With PET-OMat-S (machine-learned potential), we obtain for Ti<sub>2</sub>Nb<sub>3</sub>N<sub>5</sub> (I4/mmm) a C44 of 69.05 GPa, a VRH Poisson's ratio of 0.314, a polycrystalline longitudinal elastic wave velocity v<sub>l</sub> of 7.926 km/s, an aggregate shear-wave velocity V<sub>S</sub> of 4.130 km/s and a Debye temperature (elastic) of 627.7 K.
With SevenNet-l3i5 (machine-learned potential), we obtain for CaZrO3 (P4mm) a C44 of 0.77 GPa and a VRH Poisson's ratio of 0.409.
With PET-OMat-S (machine-learned potential), we obtain for NiPtRh<sub>2</sub> (P3m1) a C44 of 56.74 GPa, a VRH Poisson's ratio of 0.337, a polycrystalline longitudinal elastic wave velocity v<sub>l</sub> of 4.947 km/s, an aggregate shear-wave velocity V<sub>S</sub> of 2.450 km/s and a Debye temperature (elastic) of 340.9 K.
With vdW-DF-cx, we obtain for PtS<sub>2</sub> (P-3m1) a C44 of 52.59 GPa and a VRH Poisson's ratio of 0.202.
Calculations on PtNa<sub>2</sub> (P6<sub>3</sub>/mmc) with DFT (PBEsol) yield a C44 of 6.00 GPa, a VRH Poisson's ratio of 0.357, a polycrystalline longitudinal elastic wave velocity v<sub>l</sub> of 2.711 km/s, an aggregate shear-wave velocity V<sub>S</sub> of 1.277 km/s and a Debye temperature (elastic) of 156.1 K.
With PET-OMAD-S (machine-learned potential), we obtain for NbSiC<sub>2</sub> (P3m1) a C44 of 36.39 GPa, a VRH Poisson's ratio of 0.342, a polycrystalline longitudinal elastic wave velocity v<sub>l</sub> of 7.649 km/s, an aggregate shear-wave velocity V<sub>S</sub> of 3.748 km/s and a Debye temperature (elastic) of 544.6 K.
Calculations on ordered CuGa<sub>0.5</sub>In<sub>0.5</sub>O<sub>2</sub> (P-3m1) with SevenNet-0+D3(BJ) (machine-learned potential) yield a C44 of 10.85 GPa.
Calculations on Ti<sub>2</sub>HfPb<sub>3</sub>O<sub>9</sub> (P-3m1) with MACE-MPA-0 (machine-learned potential) yield a C44 of 72.14 GPa, a VRH Poisson's ratio of 0.251, a polycrystalline longitudinal elastic wave velocity v<sub>l</sub> of 5.157 km/s, an aggregate shear-wave velocity V<sub>S</sub> of 2.974 km/s and a Debye temperature (elastic) of 415.1 K.
With DFT-LDA, we obtain for ordered BaTe<sub>0.25</sub>Se<sub>0.75</sub> (Pm-3m) a C44 of 14.70 GPa, a VRH Poisson's ratio of 0.265, a polycrystalline longitudinal elastic wave velocity v<sub>l</sub> of 3.746 km/s, an aggregate shear-wave velocity V<sub>S</sub> of 2.119 km/s and a Debye temperature (elastic) of 212.2 K.
With rigid-ion Morse (force field), we obtain for α-quartz GeO2 (P3121) a C44 of 19.77 GPa, a VRH Poisson's ratio of -0.145, a polycrystalline longitudinal elastic wave velocity v<sub>l</sub> of 3.307 km/s, an aggregate shear-wave velocity V<sub>S</sub> of 2.482 km/s and a Debye temperature (elastic) of 310.9 K. Experiment gives it a C44 of 37 GPa (single crystal, Brillouin scattering), a longitudinal speed of sound of 4.1 km/s (α-quartz, polycrystal) and a transverse speed of sound of 2.55 km/s (α-quartz, polycrystal). Experiment gives GeO2 (amorphous) a Poisson's ratio of 0.209 (298 K). Experiment gives GeO2 (tetragonal, P42/mnm) a Debye temperature of 870 K.
Calculations on SnPd<sub>2</sub>Lu<sub>2</sub> (P4/mbm) with PET-OMat-S (machine-learned potential) yield a C44 of 47.48 GPa, a VRH Poisson's ratio of 0.323, a polycrystalline longitudinal elastic wave velocity v<sub>l</sub> of 3.616 km/s, an aggregate shear-wave velocity V<sub>S</sub> of 1.851 km/s and a Debye temperature (elastic) of 223.4 K.
With DFT (PBEsol), we obtain for AuCu3-type Pd<sub>3</sub>Y a C44 of 80.49 GPa, a VRH Poisson's ratio of 0.310, a polycrystalline longitudinal elastic wave velocity v<sub>l</sub> of 4.786 km/s, an aggregate shear-wave velocity V<sub>S</sub> of 2.512 km/s and a Debye temperature (elastic) of 327.4 K. In experiments on it, the Debye temperature is 312 K (polycrystal, calorimetric, low-temperature specific heat).
Calculations on ordered In<sub>0.5</sub>Ga<sub>0.25</sub>Al<sub>0.25</sub>N (P3m1) with SevenNet-l3i5 (machine-learned potential) yield a C44 of 57.04 GPa.
Calculations on ordered Hg<sub>0.25</sub>Cd<sub>0.25</sub>Zn<sub>0.5</sub>O (P3m1) with PET-OMat-S (machine-learned potential) yield a C44 of 19.36 GPa, a VRH Poisson's ratio of 0.382, a polycrystalline longitudinal elastic wave velocity v<sub>l</sub> of 4.307 km/s, an aggregate shear-wave velocity V<sub>S</sub> of 1.882 km/s and a Debye temperature (elastic) of 257.4 K.
With GFN1-xTB (tight binding), we obtain for ordered In<sub>0.2</sub>Ga<sub>0.6</sub>Al<sub>0.2</sub>P (R3m) a C44 of 31.96 GPa, a VRH Poisson's ratio of 0.281, a calculated Vickers hardness (empirical relation) of 5.475 GPa, a polycrystalline longitudinal elastic wave velocity v<sub>l</sub> of 5.685 km/s, an aggregate shear-wave velocity V<sub>S</sub> of 3.137 km/s and a Debye temperature (elastic) of 367.0 K.
With MACE-MPA-0 (machine-learned potential), we obtain for InGa2N2As (P3m1) a C44 of 35.95 GPa.
Calculations on CsLaHf2O6 (P4/mmm) with MACE-MPA-0 (machine-learned potential) yield a C44 of 80.47 GPa, a VRH Poisson's ratio of 0.275, a polycrystalline longitudinal elastic wave velocity v<sub>l</sub> of 5.895 km/s, an aggregate shear-wave velocity V<sub>S</sub> of 3.285 km/s and a Debye temperature (elastic) of 446.7 K.
With MACE-MPA-0 (machine-learned potential), we obtain for ordered ZnS<sub>0.75</sub>Te<sub>0.25</sub> (P3m1) a C44 of 20.60 GPa, a VRH Poisson's ratio of 0.315, a polycrystalline longitudinal elastic wave velocity v<sub>l</sub> of 4.454 km/s, an aggregate shear-wave velocity V<sub>S</sub> of 2.315 km/s and a Debye temperature (elastic) of 274.0 K.
With MACE-MPA-0 (machine-learned potential), we obtain for CaLu2ZrCu4 (R-3m) a C44 of 31.97 GPa.
With PET-OMAD-S (machine-learned potential), we obtain for ordered W<sub>0.5</sub>Mo<sub>0.5</sub>Al<sub>5</sub> (P312) a C44 of 103.2 GPa.
With PET-MAD-S 1.6 (machine-learned potential), we obtain for LaH<sub>2</sub>F (P4/mmm) a C44 of 2.97 GPa.
Calculations on Al2AsSb (P-4m2) with MACE-MPA-0 (machine-learned potential) yield a C44 of 38.31 GPa, a VRH Poisson's ratio of 0.297, a calculated Vickers hardness (empirical relation) of 4.272 GPa, a polycrystalline longitudinal elastic wave velocity v<sub>l</sub> of 4.982 km/s, an aggregate shear-wave velocity V<sub>S</sub> of 2.677 km/s and a Debye temperature (elastic) of 299.0 K.
With MACE-MPA-0 (machine-learned potential), we obtain for ordered InGa<sub>0.5</sub>Al<sub>0.5</sub>S<sub>3</sub> (R3) a C44 of 11.47 GPa.
Calculations on Al<sub>2</sub>CdO<sub>4</sub> (R3m) with MACE-MPA-0 (machine-learned potential) yield a C44 of 21.09 GPa, a VRH Poisson's ratio of 0.359, a polycrystalline longitudinal elastic wave velocity v<sub>l</sub> of 6.402 km/s, an aggregate shear-wave velocity V<sub>S</sub> of 3.001 km/s and a Debye temperature (elastic) of 448.7 K.